Calculated properties

## C6H8N2O2 in P21/c, at 4.5 GPa
BEEF-vdW results
cell volume per atom: 7.8 Å3/atom
observed: C6H8N2O2 (P21/c) at ambient pressure: volume = 9.13 Å³/atom (100 K, diffraction)

## CI4 in I-42m
r2SCAN results
calculated bandgap energy: 1.19 eV

## TiMoVO6 in P-31c
MACE-MPA-0 (machine-learned potential) results
cell volume per atom: 11.0 Å3/atom

## Ti$_4$AlN$_3$ MAX phase
TM results
calculated bandgap energy: 0.00 eV
observed: band gap = 0 eV (a metal, no gap)

## AsTe in Fm$\bar{3}$m, No. 225, uniaxial [001] strain of +1%, laterally clamped
PBEsol results
density of states N(E) averaged over approximately E$_F$ ± 0.2 eV: 0.508 states/eV per atom
average band velocity magnitude at E$_F$: 15.50 10⁵ m/s
strain-induced change in total energy: 1.029 meV atom⁻¹
uniaxial tensile stress (negative in compression): 1.502 GPa

## Rh$_6$AgCu in C2/m, No. 12
SevenNet-0 (machine-learned potential) results
lowest ω$_{opt}$(Γ) (< 0 if imaginary): 73.05 1/cm

## BaYAgTe$_3$ in Cmcm, No. 63
BLYP results
cell volume per atom: 35.4 Å3/atom
observed: volume = 31.42 Å³/atom (diffraction)

## SrPdGa in P-62m
PET-OMat-S (machine-learned potential) results
cell volume per atom: 22.9 Å3/atom

## Ba$_2$SrI$_6$ in P$\bar{6}$2m, No. 189, +1.6% strain applied along the [11$\bar{2}$0] axis
r2SCAN results
calculated E$_g$ (direct): 3.269 eV

## Ti$_3$Ru$_4$Ir$_2$Al$_3$ in P$\bar{3}$m1, No. 164
PBEsol results
E$_f$: -0.89 eV atom⁻¹

## Pt$_2$CoPdNi$_4$Si$_4$ in Fmm2, No. 42
HSE06 results
density of states N(E) averaged over approximately E$_F$ ± 0.4 eV: 0.240 states/eV per atom

## In7P4As3 in R3m, R3m order with 29% unlike pairs
SevenNet-l3i5 (machine-learned potential) results
bulk elastic modulus: 53 GPa

## HfTaTeSSe$_2$ in Pm, No. 6, -1.2% biaxial strain parallel to (001)
rVV10 results
cell volume per atom: 24.2 Å3/atom

## VMo$_2$ in P$\bar{3}$m1, No. 164
GW (G0W0 from PBEsol) results
density of states N(E) averaged over approximately E$_F$ ± 0.2 eV: 0.606 states/eV per atom
average band velocity magnitude at E$_F$: 5.180 10⁵ m/s

## V$_5$Te$_4$ in I4/m, No. 87
PBEsol+DMFT results
largest long-lived d-shell local moment in the paramagnetic state: 2.213 μB
largest equal-time local magnetic moment of any d shell: 2.740 μB

## In2Al3As3Sb2 in Imm2, +1.5% biaxial strain in the (001) plane
AM05 results
hole eff. mass (directional harmonic avg.): 0.116 mₑ

## In$_2$Al$_2$BP$_5$ in Cm, No. 8, -1.2% biaxial strain parallel to (010)
HSE06 results
calculated E$_g$ (direct): 1.510 eV
strain-induced change in total energy: 3.692 meV atom⁻¹
average in-plane normal stress (+ tensile, − compressive): -2.417 GPa

## CrRh$_{12}$Zn$_3$ in P4/mmm, No. 123
PBEsol results
cell volume per atom: 13.3 Å3/atom

## CoCuAl$_6$ in P$\bar{6}$m2, No. 187
PBEsol results
remark: doubtful
density of states N(E) averaged over approximately E$_F$ ± 0.2 eV: 0.399 states/eV per atom

## W3TaS2Se4Te2 in P3m1, P3m1 order with 4% unlike pairs
LDA results
remark: doubtful: it includes the strain energy of another functional's geometry
E − E(P3m1 order, 0% unlike pairs): -3.337 meV atom⁻¹

## Rh$_4$Ir in R$\bar{3}$m, No. 166
PET-OMat-S (machine-learned potential) results
cell volume per atom: 14.1 Å3/atom

## C$_3$H$_5$N$_9$ in P$\bar{1}$, No. 2, +3% equibiaxial strain in (001), other strain components zero
G0W0+BSE results
lowest direct exciton binding energy: 1.884 eV
spectral position of the lowest-energy bright exciton: 5.775 eV
n$_{BSE}$(589 nm): 1.615

## C$_3$H$_9$ClSi in P2$_1$/m, No. 11, at 4 GPa
HSE06+BSE results
lowest direct exciton binding energy: 1.410 eV
n$_{BSE}$(589 nm): 1.780

## Ta$_2$As$_2$SO in P$\bar{1}$, No. 2
PBEsol results
ρ: 9.337 g/cc
nearest-neighbor distance averaged over all atoms: 2.254 angstrom
lattice parameter a: 5.175 angstrom
lattice constant b: 5.982 angstrom
c-axis lattice parameter: 6.746 angstrom
average of the 4 shortest interatomic distances from the As site: 2.656 angstrom